Computed values

| Formula | Symmetry | System | Method | Remark | Result | experimental value |
|---|---|---|---|---|---|---|
| O3-NaScO2 | - | - | DFT-r2SCAN | - | unit-cell edge length a 3.163 Å; cell parameter along the c axis 16.17 Å; theoretical density 3.554 g/cm3; mean nearest-neighbor separation 2.207 Å; minimum distance from Sc to its nearest neighbors 2.137 Å; longest Sc bond length in the first coordination shell 2.137 Å | a = 3.166, c = 16.27 Å (diffraction) |
| nickel monoxide (NiO) | - | isolated sheet, on the lattice of SnO | DFT-HSE06 | - | net spin moment 0.00 μB per atom | - |
| Pb6SSeTe4 | No. 8 | -2% biaxial strain in the (100) plane | r2SCAN+rVV10 | - | cell volume per atom 30.8 Å³ per atom | - |
| SnFe3 | No. 221 | - | SevenNet-0 (machine-learned potential) | - | cell volume per atom 13.9 Å³ per atom | SnFe3 (P63/mmc): volume = 13.98 Å³/atom (diffraction) |
| IrCoNi2Si8 | No. 166 | at 6 GPa | DFT-HSE06 | - | DOS within ~0.4 eV of E_F 0.144 states/eV per atom | - |
| hexagonal-diamond germanium | - | - | DFT-r2SCAN | - | C44 43.57 GPa; isotropic Poisson ratio (VRH) 0.198; empirically estimated Vickers hardness 8.195 GPa; polycrystalline longitudinal elastic wave velocity v_l 5.225 km/s; shear sound speed (polycrystalline) 3.205 km/s; θ_D^el 371.3 K | Ge (Fd-3m): Poisson's ratio = 0.273 (300 K), microindentation hardness = 7.8 GPa, longitudinal speed of sound = 5.41 km/s; Ge (cubic, Fd-3m): transverse speed of sound = 3.2 km/s; Ge (diamond, Fd-3m): Debye temperature = 370 K |
| PtPd3Ni4 | No. 139 | - | SevenNet-l3i5 (machine-learned potential) | without LO-TO splitting | highest Γ-point phonon frequency 235 1/cm | - |
| In4AlAsSb4 | No. 160 | - | PET-OMAD-S (machine-learned potential) | - | minimum optical phonon frequency ω_min at the Γ point (imaginary modes negative) 28.18 1/cm | - |
| W3Si2 | No. 127 | on the lattice of Nb3Si2 | DFT-PBEsol | - | DOS within ~0.2 eV of E_F 0.663 states/eV per atom; Voigt–Reuss–Hill shear modulus 59.05 GPa; aggregate Young's modulus Y (VRH) 158.6 GPa; C11 233.5 GPa; C12 152.8 GPa; C13 140.4 GPa | - |
| γ-trigermanium tetranitride | - | -1.6% biaxial strain in the (110) plane | DFT-PBEsol | - | electron band mass 0.35 m₀ | - |
| Hg3Zn3Se5Te | P3m1 | - | TASK | - | electron band mass 0.09 m₀ | - |
| ScFeC2 | No. 38 | +1.6% biaxial strain in the (001) plane | DFT-HSE06 | - | calculated band gap 0.00 eV | - |
| Au5In | P2/m | - | DFT-PBEsol | - | K_0 152 GPa | - |
| gallium(III) antimonide (GaSb) | No. 205 | - | DFT-r2SCAN | - | cell volume per atom 26.5 Å³ per atom | - |
| Sr2UP2O10 | C2/m | - | HISS | - | calculated band gap 5.58 eV | - |
| Ag8Si | I4/mmm | - | DFT-r2SCAN | - | cell volume per atom 17.0 Å³ per atom | - |
| MgPb3S4 | No. 166 | - | DFT-r2SCAN | - | orientationally averaged effective hole mass (harmonic average) 0.213 m₀ | - |
| C6H3Cl3 | C2/c | - | DSH | - | calculated band gap 6.69 eV | - |
| Hg3SnTe3S | No. 8 | - | PET-OMAD-S (machine-learned potential) | - | minimum optical phonon frequency ω_min at the Γ point (imaginary modes negative) -57.04 1/cm | - |
| K2TlPO4 | No. 44 | +1.5% biaxial strain in the (001) plane | DD-RSH-CAM | - | calculated min. direct gap 6.815 eV | - |
| Ga6AlInAs7Sb | No. 8 | -1% uniaxial strain along [001] | DFT-r2SCAN | - | electron band mass 0.06 m₀ | - |
| Mn2Ni3 | No. 166 | -3.6% biaxial strain in the (10-10) plane, other dimensions held | DFT-PBEsol | doubtful | net spin moment 0.21 μB per atom | - |
| K2Mg2SbBi | No. 51 | - | DFT-HSE06 | - | cell volume per atom 32.9 Å³ per atom | - |
| TlHgNO3Cl2 | No. 194 | - | DFT-HSE06 | - | calculated min. direct gap 4.964 eV | - |